Computed values

Within r2SCAN+rVV10, K₂NaSb (P6₃/mmc, #194) is found to have an electron density of states mass of 0.17 m_e, an effective density of conduction states at 300 K of 1.7e+18 per cm³, a distance to the next conduction band of 1.74 eV, a hole mass of 1.9 m_e, a hole density of states mass of 3.2 m_e and an effective density of valence states at 300 K of 1.5e+20 per cm³.
Within r2SCAN, YPd4Au8 (I4/mmm) is found to have a resistivity times mean free path along worst axis of 19.9 ×10⁻¹⁶ Ω m².
When Gd2SiO5 (P21/c) is measured, the band gap is 5.95 eV. Within HSE06, gadolinium oxyorthosilicate (C2/c, #15) is found to have a calculated least direct gap of 6.30 eV.
K3VCl7 (Cm) was studied in r2SCAN+U+rVV10, where its electrons per atom (filled shells, K 3p) equals 6.0, its band centre from the valence band top (filled shells, K 3p) equals -11.80 eV, its electrons per atom (filled shells, V 3d) equals 3.3, its band centre from the valence band top (filled shells, V 3d) equals -2.62 eV, its electrons per atom (filled shells, Cl 3p) equals 5.5 and its band centre from the valence band top (filled shells, Cl 3p) equals -1.70 eV.
KCa₂BiCl₈ (P2/m, #10) was studied in r2SCAN+rVV10, where its field gradient Vzz (K) equals 1.08 ×10²¹ V/m², its field gradient's asymmetry (K) equals 0.99, its quadrupole coupling size (K) equals 1.58 MHz, its highest NQR line (K) equals 0.910 MHz, its field gradient Vzz (Ca) equals 1.11 ×10²¹ V/m² and its field gradient's asymmetry (Ca) equals 0.91.
La₂NiPtO₆ (C2/m, #12) was studied in r2SCAN+U (remark: elastically unstable), where its density equals 8.39 g/cm³.
Within r2SCAN, EuZn₂ (Imma, #74) is found to have a mean Bader charge (Eu) of 1.20 e and a mean Bader charge (Zn) of -0.60 e.
ScCoGe (P4/nmm, #129) was studied in r2SCAN, where its mean interband ε2 from 800 to 2500 nm equals 28.